Within r²SCAN, Al₅In₂As₆P in R3m, No. 160 is found to have a density of 4.171 g/cc, a mean distance to the closest neighbouring atom of 2.459 Å, a cell length a of 4.079 Å, a c-axis length of 70.02 Å and a mean bond length between the P site and its 4 nearest neighbours of 2.484 Å. VNO₂F₆ in Cmmm, No. 65 (pressurized to 2 GPa) was studied in rVV10 (remark: doubtful: it relaxed to a cell whose proportions differ from the given one's by over 8%), where its cell volume per atom equals 11.6 Å³/atom. Within HSE, SnK₂Br₄ in C2/m, No. 12 is found to have a cell length a of 14.86 Å, a b-axis length of 4.359 Å, a c-axis length of 9.191 Å, a density of 3.363 g/cc, a mean distance to the closest neighbouring atom of 3.093 Å and a conventional unit-cell parameter β of 121.1 °. Within r²SCAN, Mn₆CrVNb₄ in I4/mmm, No. 139 is found to have a density of 8.399 g/cc, a mean distance to the closest neighbouring atom of 2.561 Å, a cell length a of 4.213 Å, a c-axis length of 17.92 Å, a mean nearest-neighbour (NN) distance of vanadium for a coordination number of 8 of 2.513 Å and a mean nearest-neighbour (NN) distance of chromium for a coordination number of 8 of 2.513 Å. Zn₂CdAs₂ in R3̄m, No. 166 was studied in r2SCAN+rVV10, where its density of electronic states g(E) within roughly 0.2 eV on either side of the Fermi level equals 0.208 states/eV per atom. Within TM, Al₃CoSc₃Ge₂ in P6̄2m, No. 189 is found to have a cell volume per atom of 16.5 Å³/atom. Within GGA-PBEsol, Hg₈SSe₇ in P3m1, No. 156 is found to have a lowest zone-center optical phonon frequency (negative if imaginary) of 13.01 1/cm, a κ_l,avg (300 K) of 0.823 W/m-K, a lattice thermal conductivity perpendicular to the c axis at 300 K of 0.720 W/m-K, a c-axis component of the lattice thermal conductivity tensor at 300 K of 1.027 W/m-K and a mean κ_lat of the monoisotopic crystal at T = 300 K of 0.825 W/m-K. PbSi₂Ge₃ in P3m1, No. 156 (same cell size and shape as SnSi₂Ge₃) was studied in LAK, where its density of electronic states g(E) within roughly 0.4 eV on either side of the Fermi level equals 0.158 states/eV per atom. Within HSE, Au₃AsSe₄ in P4̄3m, No. 215 (remark: without LO-TO splitting) is found to have a highest optical phonon frequency at Γ of 154 1/cm. Al₃CuAgNiZr₃ in P6̄, No. 174 was studied in HSE, where its calculated electronic band gap equals 0.00 eV. Within GGA-PBEsol, Zn₂HgBeS₄ in R3m, No. 160 (+1.5% [11̄00] uniaxial strain) is found to have a lowest zone-center optical phonon frequency (negative if imaginary) of 29.12 1/cm. L12 PtFe₃ was studied in GGA-PBEsol, where its cell volume per atom equals 12.4 Å³/atom. When PtFe3 (Pm-3m) is measured, the volume is 12.97 Å³/atom (diffraction). Within evGW@r2SCAN, TaKF₆ in R3̄m, No. 166 (same cell size and shape as TlTaF₆) is found to have a calculated electronic band gap of 12.60 eV. Cd₃Pt₂ in P3̄m1, No. 164 was studied in PET-OMat-S (machine-learned potential), where its bulk modulus K equals 101 GPa. Within HSE, MgNaAs in R3̄m, No. 166 (remark: doubtful: it includes the strain energy of another functional's geometry) is found to have an E_form of -0.72 eV per atom. AlLaH₆ in Fm3̄m, No. 225 was studied in PET-MAD-S 1.6 (machine-learned potential), where its E_form equals -0.11 eV per atom. Within GGA-PBEsol, Ba6SrCa2Zn3 in Cmm2 (+3% biaxial strain in the (001) plane) is found to have a lowest zone-center optical phonon frequency (negative if imaginary) of 36.92 1/cm. Within r²SCAN, AuIr₄Lu in F4̄3m, No. 216 is found to have a lowest zone-center optical phonon frequency (negative if imaginary) of -53.25 1/cm. Within GGA-PBEsol, Na4SeS in P4/mmm is found to have a cell volume per atom of 24.2 Å³/atom. Within optB88-vdW, Sc₄N₃ in Pm3̄m, No. 221 is found to have a cell volume per atom of 13.1 Å³/atom. BaPb2SrO4 in Cmmm was studied in HSE (remark: doubtful: the cell and its end members may not have kept one structure), where its ΔH_mix relative to Ba₃SrO₄ (Cmmm) and Pb₃SrO₄ (Cmmm) equals -31.95 meV/atom. Al₂ScN₃ in I4̄m2, No. 119 (pressurized to 10 GPa) was studied in DD-r2SCANH, where its calculated E_g^dir equals 4.183 eV. dolomite-type MgSrC₂O₆ (+1% isotropic strain within the (0001) plane) was studied in GGA-PBEsol, where its strain energy equals 1.304 meV/atom and its mean biaxial stress (tension positive) equals 1.827 GPa. Within DFT-LDA, Mg₃Ge₂ZnO₆ in Pm, No. 6 (remark: doubtful: it includes the strain energy of another functional's geometry) is found to have an E_form of -2.17 eV per atom.